First-principles data

Q: What does r²SCAN give for F substituting for O (4-fold site) in tetragonal O6 Ru1 Sr2 Zr1 (I4/m, #87) (16.7% F)?
A: The density of states within about 0.4 eV of the Fermi level is 0.228 states/eV per atom, the spin polarisation near the Fermi level is -66.65 %, the net spin moment of the cell is 1 μB and the largest spin moment on one atom is 0.791 μB.

Task: estimate the HSE06@PBE result for rutile germanium dioxide(100) surface (P4<sub>2</sub>/mnm, #136) (4.4 Å film).
Answer: calculated smallest direct gap 4.409 eV
Experiment gives bulk GeO2 (rutile, P42/mnm) an optical gap of 5.35 eV (direct-allowed transition).

Q: What does GGA-PBEsol give for orthorhombic Pd1 S1 Se1(100) surface (Pca2<sub>1</sub>, #29) (5.7 Å film)?
A: The mean distance to the nearest neighbour is 2.251 Å, the distance between the film's outermost nuclei is 4.098 Å and the shortest distance between two atoms is 2.183 Å.

Q: What does LDA give for CdI2-type platinum diselenide?
A: The density of states within about 0.2 eV of the Fermi level is 0.252 states/eV per atom.

Task: estimate the rVV10 result for a 2D sheet of rhombohedral Sb1 Sc1 Se1 Te2 (R3m, #160) (1 layer).
Answer: formation energy -0.60 eV per atom

Q: What does WC give for the (11-20) surface of GaAlN2 (R3m) (9.5 Å film)?
A: The electron affinity is 3.77 eV.

Q: What does HSE06@PBE give for orthorhombic Si2 Sn1(010) surface (Imm2, #44) (18.4 Å film, hydrogen-capped)?
A: The calculated band gap is 1.03 eV.

Task: estimate the HSE06@PBE result for the (11-20) surface of PbSbAsO6 (P312) (10.4 Å film).
Answer: ionization potential 8.28 eV

Q: What does GGA-PBE give for a neutral missing Al atom (site 3 of 5) in rhombohedral Al5 Cu1 Ni1 (R3m, #160) (28-atom cell, from the pure elements) (remark: doubtful: it includes the strain energy of another functional's geometry)?
A: The formation energy is 0.72 eV.

Q: What does revPBE give for a (111) film of Rh (about 9 Å thick, with Pt for the outermost Rh)?
A: The work function is 5.38 eV.

Q: What does PW91+U give for vanadium substituting for Ti in tausonite (strontium titanate) (25% V)?
A: The net spin moment of the cell is 1 μB and the largest spin moment on one atom is 0.722 μB.

Q: What does PET-OMat-S (machine-learned potential) give for As substituting for Si (next to 1 Ge, 4 Si, 3 V and 2 W) in monoclinic Ge2 Si6 V1 W3 (C2/m, #12) (1 in 18)?
A: The substitution energy is 0.54 eV.

Task: estimate the GGA-PBE result for a sheet of WTe2.
Answer: electron affinity 3.46 eV

Q: What does PBE+D3(BJ) give for the (10-10) surface of delafossite CuInO2 (R-3m) (6.8 Å film)?
A: The work function is 5.62 eV.

Q: What does GGA-PBE give for the (10-10) surface of NiAs-type CrTe (P63/mmc) (7.2 Å film)?
A: The work function is 4.47 eV.

Q: What does PBE+D3(BJ) give for a 2D sheet of monoclinic Re1 Se4 W1 (Cm, #8) (1 layer)?
A: The cleavage energy is 0.57 J/m².

Task: estimate the WC result for Cd substituting for In in L21 LuAu<sub>2</sub>In (1 in 8) (remark: doubtful: it includes the strain energy of another functional's geometry).
Answer: substitution energy 0.09 eV

Task: estimate the GGA-PBE result for the (100) surface of RuNiGe2 (P21) (4.8 Å film).
Answer: density of states at the Fermi level 0.450 states/eV per atom

Task: estimate the GGA-PBE result for Sb substituting for Mg in rhombohedral Mg1 O2 Zn1 (R-3m, #166) (under -1.6% of biaxial strain in the (0001) plane ({111} on the underlying cubic axes), 1 in 7).
Answer: substitution energy 7.62 eV

Task: estimate the GGA-PBEsol result for zinc-blende mercury telluride(110) surface (9.3 Å film).
Answer: ionization potential 4.88 eV
Measurements on HgTe (F-43m) find an ionisation energy of 5.5 eV (photoelectric threshold).

Q: What does r²SCAN give for ZrHfSe4 (I-4m2)?
A: The calculated band gap is 0.15 eV.

Q: What does PW91 give for trigonal Mg1 Te2 Zn1(11-20) surface (P3m1, #156) (11.2 Å film) (remark: doubtful: it includes the strain energy of another functional's geometry)?
A: The surface energy is 0.29 J/m².

Q: What does r²SCAN give for tetragonal Ba2 Mo1 O8 W1 (I-4, #82) (remark: doubtful)?
A: The hole mass (harmonic mean over directions) is 3.485 m_e.

Task: estimate the SevenNet-l3i5 (machine-learned potential) result for monoclinic Mg5 O6 Zn1(100) surface (C2/m, #12) (19.2 Å film).
Answer: surface energy 0.83 J/m²

Q: What does GGA-PBE give for niccolite (nickel arsenide)?
A: The density of states within about 0.4 eV of the Fermi level is 0.598 states/eV per atom.

Task: estimate the AM05 result for a neutral missing Pt atom in trigonal Al2 Cu1 Ni1 Pt1 (P3m1, #156) (30-atom cell, from the pure elements) (remark: doubtful: it includes the strain energy of another functional's geometry).
Answer: formation energy 2.51 eV

Task: estimate the r²SCAN result for orthorhombic Ta<sub>2</sub>O<sub>5</sub> (tantalum pentoxide) (Cmmm, #65).
Answer: calculated smallest direct gap 3.278 eV
As measured, Ta2O5 (Amm2) has a band gap of 4.0 eV (powder, diffuse reflectance).

Q: What does MACE-MPA-0+D3(BJ) (machine-learned potential) give for a neutral missing Mg atom in rhombohedral Cd1 Mg1 O6 Sn2 (R3, #146) (40-atom cell, from the pure elements)?
A: The formation energy is 8.27 eV.

Task: estimate the LDA result for Bi substituting for Te (site 4 of 8) in monoclinic Mo1 Te4 W1 (Pm, #6) (1 in 16) (remark: doubtful: the k-mesh, or the interpolation on it, may be too coarse).
Answer: density of states within about 0.4 eV of the Fermi level 0.359 states/eV per atom

Task: estimate the GGA-PBEsol result for the (010) surface of MgZn3O4 (Cm) (6.5 Å film).
Answer: ionization potential 5.93 eV

Task: estimate the SevenNet-0+D3(BJ) (machine-learned potential) result for cubic F8 Li7 Na1 (Fm-3m, #225).
Answer: volume 8.6 Å³ per atom

Q: What does MACE-MPA-0 (machine-learned potential) give for rhombohedral Pb5 Se1 Te4 (R-3m, #166)?
A: The lowest optical phonon at the zone centre (negative if imaginary) is 24.49 cm⁻¹.